GeSi<sub>2</sub>O<sub>6</sub> (No. 5), +2% biaxial strain parallel to (001)
functional: HSE06@PBE
theoretical band gap E<sub>g</sub>: 6.6 eV

PbGeO<sub>4</sub> (No. 109)
functional: MACE-MPA-0 (machine-learned potential)
wavenumber of the lowest-lying optical phonon at the Brillouin zone centre (negative if imaginary): 13.23 1/cm

HgBi<sub>2</sub>TiO<sub>6</sub> (No. 99)
functional: B3LYP
theoretical band gap E<sub>g</sub>: 3.4 eV

TlCrVO<sub>4</sub> (No. 59)
functional: PBE+U
average volume per atom: 15 Å³ per atom

Ga<sub>5</sub>AlP<sub>5</sub>As (No. 8), -1% biaxial strain parallel to (001)
functional: vdW-DF2
remark: doubtful
electron band mass: 0.25 m0

SbSBr (No. 62), +2.4% biaxial strain parallel to (100)
functional: PET-MAD-S 1.6+D3(BJ) (machine-learned potential)
average volume per atom: 28 Å³ per atom
experiment: unstrained SbSBr (Pnma): volume 26.18 Å³/atom (diffraction)

A15 Mo<sub>3</sub>Si (No. 223), -1% biaxial strain parallel to (110)
functional: GGA-PBE
strain energy E<sub>s</sub>: 4.235 meV per atom
average of the two in-plane principal stresses (tension taken as positive): -4.563 GPa

TaCr<sub>5</sub>N<sub>6</sub> (No. 12)
functional: MACE-MPA-0 (machine-learned potential)
formation energy per atom: -0.6 eV/atom

Ta<sub>2</sub>RuN<sub>3</sub> (No. 143)
functional: r²SCAN
average DOS within approximately ±0.4 eV of the Fermi level: 0.329 states/eV per atom

AlBNP (No. 8), ε_[001] = +0.5%, uniaxial
functional: r²SCAN
unit-cell parameter a: 12.20 Å
lattice constant b: 3.149 Å
lattice parameter c: 5.100 Å
ρ: 2.852 g/cm^3
average nearest-neighbor distance: 1.796 Å
smallest first-neighbour distance of boron: 1.579 Å

spinel CdAl<sub>2</sub>S<sub>4</sub> (No. 227)
functional: GGA-PBEsol
average volume per atom: 19 Å³ per atom
experiment: CdAl2S4 (I-4): volume 22.82 Å³/atom (diffraction)

rock-salt CaSe (Fm-3m), +3.38% shear strain between [001] and [110]
functional: MACE-MPA-0 (machine-learned potential)
strain energy E<sub>s</sub>: 2.681 meV per atom
shear stress: 0.952 GPa

RbAgIn<sub>2</sub>Br<sub>8</sub> (No. 2), under 4 GPa pressure
functional: r²SCAN
electron band mass: 0.40 m0

ScMg<sub>2</sub>Se<sub>3</sub>F (No. 187), -1.5% biaxial strain parallel to (0001)
functional: CHGNet 0.3.0 (machine-learned potential)
average volume per atom: 19 Å³ per atom

rock-salt YS (Fm-3m)
functional: GGA-PBE
average DOS within approximately ±0.2 eV of the Fermi level: 0.466 states/eV per atom
avg. Fermi velocity v<sub>F</sub>: 8.559 10⁵ m/s

wolframite NiWO<sub>4</sub>, FM
functional: mBJ
largest atomic spin magnetic moment: 1.798 μ_B
experiment: NiWO4 (P2/c): ordered moment 2.25 μB (single crystal, for Ni, single-crystal neutron diffraction)

4H-Au, P63/mmc starting geometry
functional: RPBE
average volume per atom: 19 Å³ per atom
experiment: Au (Fm-3m): volume 16.88 Å³/atom (293 K, diffraction)

ordered Al<sub>2</sub>S<sub>1.5</sub>Se<sub>1.5</sub> (No. 10)
functional: B3LYP
theoretical lowest direct band-gap energy E<sub>dir</sub>: 1.776 eV

SnGe3 (P-6m2), +1% biaxial strain in the (0001) plane
functional: PET-MAD-S 1.6+D3(BJ) (machine-learned potential)
average volume per atom: 26 Å³ per atom

NbTi3Si2Ge2 (Pm), +3% biaxial strain in the (001) plane
functional: r2SCAN+D3(BJ)
remark: doubtful: it includes the strain energy of another functional's geometry
strain energy E<sub>s</sub>: 23.88 meV per atom

AlB<sub>3</sub>As<sub>4</sub> (No. 215), biaxially strained by -4.5% in the (001) plane, cell otherwise fixed
functional: GGA-PBEsol
average nearest-neighbor distance: 2.088 Å
smallest first-neighbour distance of aluminum: 2.261 Å
largest Al–ligand distance in the first coordination shell: 2.261 Å

In8Te3Se3S2 (P3m1), +2.4% uniaxial strain along [1-100]
functional: PBE+D3(BJ)
strain energy E<sub>s</sub>: 2.609 meV per atom
uniaxial stress (tension positive): 1.131 GPa

ordered AlP<sub>0.8</sub>As<sub>0.2</sub> (No. 44), ε_[100] = -2%, uniaxial
functional: r²SCAN
electron band mass: 0.33 m0

ordered In<sub>0.25</sub>Al<sub>0.75</sub>N (No. 156)
functional: GW (G0W0@PBEsol)
theoretical band gap E<sub>g</sub>: 2.6 eV

Mg3SSe2 (P3m1)
functional: GGA-PBE
ε<sub>s</sub>: 7

HfTaO<sub>4</sub> (No. 88)
functional: revPBE
theoretical band gap E<sub>g</sub>: 0.0 eV

Rb<sub>2</sub>CdHfTe<sub>4</sub> (No. 187)
functional: SCAN
remark: doubtful
average DOS within approximately ±0.2 eV of the Fermi level: 0.640 states/eV per atom

La<sub>4</sub>ZnAs<sub>4</sub>O (No. 215), -3% biaxial strain parallel to (001)
functional: GGA-PBEsol
average volume per atom: 24 Å³ per atom

Al3PAs2 (I-4m2)
functional: GGA-PBE
unit-cell parameter a: 4.002 Å
lattice parameter c: 16.98 Å
ρ: 3.197 g/cm^3
average nearest-neighbor distance: 2.441 Å

PbSiGe2 (P-4m2)
functional: PET-OMat-S (machine-learned potential)
remark: without LO-TO splitting
highest-frequency Γ mode without LO–TO splitting: 331 1/cm

VSnS4 (Cmmm)
functional: r²SCAN
average volume per atom: 21 Å³ per atom

ordered Ta<sub>0.5</sub>Nb<sub>0.5</sub>N (No. 174), ε_[0001] = -3%, uniaxial
functional: PET-OMAD-S (machine-learned potential)
strain energy E<sub>s</sub>: 17.70 meV per atom
uniaxial stress (tension positive): -16.87 GPa